DFT results

Task: estimate the DFT-PBEsol result for ordered Cs0.5Rb0.5BrF6 in R-3m, no. 166.
Answer: mixing enthalpy with respect to R-3m CsBrF6 and R-3m RbBrF6 0.936 meV per atom

Q: What does HISS give for a 2D form of ScSe2?
A: The electron affinity χ is 4.05 eV.

Q: What does DFT-r2SCAN give for the (001) surface of Sr2SnS3 in C2/c, no. 15 (11.9 Å slab) (remark: doubtful: it includes the strain energy of another functional's geometry)?
A: The E_surf is 0.46 J m-2.

Task: estimate the DFT-r2SCAN result for a Mn dopant on a Cr site in CrCo7 in Fm-3m, no. 225 (sublattice concentration 1/4).
Answer: unit-cell parameter a 7.078 Å, avg. dopant–NN distance (12 neighbors) 2.513 Å and ΔV_atom/V_atom -0.001 %

Task: estimate the rVV10 result for ordered W0.75Mo0.25STe in Cm, no. 8.
Answer: bulk modulus B 43 GPa

Q: What does PET-MAD-S 1.6 (machine-learned potential) give for the (10-11) surface of Pt4Ag in R-3m, no. 166 (9.5 Å slab)?
A: The E_surf is 1.75 J m-2.

Task: estimate the DFT-r2SCAN result for Ba2MgGa2As4 in C2/m.
Answer: cell volume per atom 25.8 Å³ per atom

Task: estimate the r2SCAN+SOC result for a Hf dopant on a Cu site in rhombohedral LaCuO3 (sublattice concentration 1/8) (remark: doubtful: it includes the strain energy of another functional's geometry).
Answer: energy of substitution -8.25 eV

Q: What does DFT-r2SCAN give for a S dopant on a B site in AlB2-type MnB2 (sublattice concentration 1/16)?
A: The DOS near EF (about ±0.4 eV) is 0.327 states/eV per atom, the cell spin magnetic moment is 0.005 Bohr magnetons and the max. atomic spin moment ms is 3.293 Bohr magnetons.

Task: estimate the BEEF-vdW result for the (11-20) surface of Ba2AuN in R3m (7.9 Å film).
Answer: calculated minimum vertical band gap 0.641 eV

Q: What does DFT-HSE06 give for the (11-20) surface of CsSrSbBr6 in P312, no. 149 (3.8 Å slab) (remark: doubtful: the cells may differ in a second way, such as a distortion that only some of them made, so their differences needn't come from the stated change)?
A: The calculated energy band gap is 3.04 eV.

Q: What does DFT-PBEsol give for a neutral Tl-on-Ta antisite in Fr2TlTaO4 in Imm2 (32-atom cell)?
A: The cell spin magnetic moment is 2 Bohr magnetons and the max. atomic spin moment ms is 0.329 Bohr magnetons.

Task: estimate the PBEsol+D3(BJ) result for the (11-20) surface of ordered Cd0.6Hg0.4Se0.2Te0.8 in R3m, no. 160 (9.1 Å slab).
Answer: ionisation energy 5.26 eV

Q: What does MS-B86bl give for a Ba dopant on a Sr site in SrNiCuGa in R3m, no. 160 (sublattice concentration 1/8)?
A: The DOS near EF (about ±0.4 eV) is 0.530 states/eV per atom.

Task: estimate the DFT-HSE06 result for a Sn dopant on a Sb site in ordered AlP0.5Sb0.5 in I-42d, no. 122 (sublattice concentration 1/16).
Answer: calculated largest energy gap near the Fermi level 1.059 eV, calculated ε(lowest unoccupied) − ε(highest occupied) 0.387 eV, cell spin magnetic moment 1 Bohr magnetons and max. atomic spin moment ms 0.175 Bohr magnetons

Q: What does DFT-r2SCAN give for a Sn dopant on an As site in a sheet of MnAsS4 (sublattice concentration 1/6)?
A: The unit-cell parameter a is 3.424 Å, the length of lattice vector b is 5.981 Å, the thickness t measured between outermost atomic centres is 2.787 Å, the avg. dopant–NN distance (6 neighbors) is 2.536 Å and the areal strain based on area per atom is 1.270 %.

Q: What does r2SCAN+SOC give for BaBiS2F in P4/nmm, no. 129?
A: The electron effective mass is 0.18 m0.

Q: What does r2SCAN+rVV10 give for Sb substituting for Se (4-fold site) in PbCd3Se2Te2 in Cm (1 in 8) (remark: doubtful)?
A: The cell spin magnetic moment is 0.333 Bohr magnetons and the max. atomic spin moment ms is 0.071 Bohr magnetons.

Task: estimate the DFT-PBEsol result for a Pt dopant on an Ag site in Sc2AgAl2 in P4/mbm, no. 127 (sublattice concentration 1/6).
Answer: DOS near EF (about ±0.4 eV) 0.724 states/eV per atom

Task: estimate the DFT-HSE06 result for the (010) surface of Rb2Cd2OSe2 in C2/m, no. 12 (4.3 Å slab).
Answer: calculated energy band gap 2.22 eV

Task: estimate the DFT (LDA) result for a sheet of AuAlClBr3 in P1 (2 layers).
Answer: cleavage energy 0.24 J m-2

Task: estimate the BEEF-vdW result for the (100) surface of CaBiS2Cl in C2/m (13.2 Å film).
Answer: electron affinity χ 4.34 eV

Task: estimate the MACE-MPA-0 (machine-learned potential) result for PtNiAl2 in Fm-3m, no. 225.
Answer: cell volume per atom 13.4 Å³ per atom

Task: estimate the DFT-HSE06 result for the (001) surface of Ru2CoAl2 in I4/mmm, no. 139 (14.0 Å slab).
Answer: DOS near EF (about ±0.2 eV) 0.136 states/eV per atom, electron spin polarization in an energy window around EF 74.33 % and max. atomic spin moment ms 2.459 Bohr magnetons

Q: What does r2SCAN+rVV10 give for a Cu dopant on a Mn site in a sheet of HMnCl3 (sublattice concentration 1/6) (remark: not the ground state; doubtful: the cell isn't fully relaxed)?
A: The ionisation energy is 6.39 eV.

Task: estimate the DFT-HSE06 result for the (110) surface of Sr2Ca2Mg in I4/mmm, no. 139 (5.9 Å slab).
Answer: work function 2.59 eV

Task: estimate the DFT-PBEsol result for a Zn dopant on a Ni site (next to 4 B, 4 Fe and 7 Ni) in FeNi3B2 in C2, no. 5 (8.33% Zn-doped).
Answer: unit-cell parameter a 6.506 Å, length of lattice vector b 4.963 Å, c 6.534 Å, avg. dopant–NN distance (15 neighbors) 2.490 Å and ΔV_atom/V_atom 1.308 %

Q: What does DFT (LDA) give for a neutral O vacancy (site 2 of 4) in Sc2TaNbO8 in C2 (24-atom cell, from the pure elements) (remark: doubtful: it includes the strain energy of another functional's geometry)?
A: The E_f is 6.11 eV.

Q: What does DFT-HSE06 give for orthorhombic CuGeO3 (remark: not the ground state)?
A: The calculated largest energy gap near the Fermi level is 3.316 eV, the calculated ε(lowest unoccupied) − ε(highest occupied) is 3.316 eV and the max. atomic spin moment ms is 0.751 Bohr magnetons.
In experiments on it, the band gap is 3.5 eV (orthorhombic chain germanate, optical absorption).

Task: estimate the PET-MAD-S 1.6 (machine-learned potential) result for Ga3PtAg12 in Im-3m.
Answer: G_Hill 21.62 GPa, aggregate Young's modulus Y (VRH) 59.55 GPa, ω_max(Γ) of the simulation cell 157.8 1/cm, mixing enthalpy with respect to Pm-3m PtAg3 and Pm-3m GaAg3 3.927 meV per atom, Poisson's ratio (Voigt–Reuss–Hill average) 0.377 and longitudinal acoustic velocity (polycrystalline average) 3.245 km s⁻¹

Task: estimate the DFT-HSE06 result for SnAg2InBi in P3m1, no. 156.
Answer: DOS near EF (about ±0.4 eV) 0.330 states/eV per atom

Q: What does PET-OMAD-S (machine-learned potential) give for Sc4Zr5 in I4/mmm, no. 139?
A: The softest optical mode frequency at q = 0 (negative if unstable) is 96.24 1/cm.